First-principles data

EAM (force field) predicts that Pd3Au (I4/mmm) (remark: without LO-TO splitting) has a maximum zone-center phonon frequency (no LO-TO splitting) of 190 cm-1.
HSE06 hybrid DFT gives Rb2LiMoF6 (Fm-3m) (on the lattice of K2LiMoF6) (remark: without LO-TO splitting) a maximum zone-center phonon frequency (no LO-TO splitting) of 546 cm-1.
DFT (PBEsol) predicts that K2ThPbSeS3 (Pm) (remark: without LO-TO splitting) has a maximum zone-center phonon frequency (no LO-TO splitting) of 272 cm-1.
DFT-LDA predicts that InSn7 (I-42m) (remark: without LO-TO splitting) has a maximum zone-center phonon frequency (no LO-TO splitting) of 141 cm-1.
r2SCAN meta-GGA gives Cs2Cd2SPo2 (C2/m) (remark: without LO-TO splitting) a maximum zone-center phonon frequency (no LO-TO splitting) of 312 cm-1.
r2SCAN meta-GGA predicts that L12 AlCu3 (Pm-3m) (at 3 GPa) (remark: without LO-TO splitting) has a maximum zone-center phonon frequency (no LO-TO splitting) of 316 cm-1.
PBEsol+D3(BJ) predicts that N (P6_3/mmc) (at 1 GPa) (remark: without LO-TO splitting) has a maximum zone-center phonon frequency (no LO-TO splitting) of 2373 cm-1. In experiments on N2 (Pa-3) at ambient pressure, the highest zone-centre phonon is 2328 cm⁻¹ (Raman).
r2SCAN+D3(BJ) predicts that Mo3SnS7Te (P3m1) (+1% uniaxial strain along [1-100]) (remark: without LO-TO splitting) has a maximum zone-center phonon frequency (no LO-TO splitting) of 446 cm-1.
vdW-DF2 gives L12 Pd3Ag (remark: without LO-TO splitting) a maximum zone-center phonon frequency (no LO-TO splitting) of 172 cm-1.
HSE06+D3(BJ) gives romarchite (SnO) (remark: without LO-TO splitting) a maximum zone-center phonon frequency (no LO-TO splitting) of 497 cm-1.
r2SCAN meta-GGA predicts that RbScGeCl6 (P312) (-2.25% biaxial strain in the (10-10) plane, other dimensions held) (remark: without LO-TO splitting) has a maximum zone-center phonon frequency (no LO-TO splitting) of 314 cm-1.
vdW-DF2 predicts that Mg2Al2Te4Se (P-3m1) (+0.5% uniaxial strain along [1-100]) (remark: without LO-TO splitting) has a maximum zone-center phonon frequency (no LO-TO splitting) of 368 cm-1.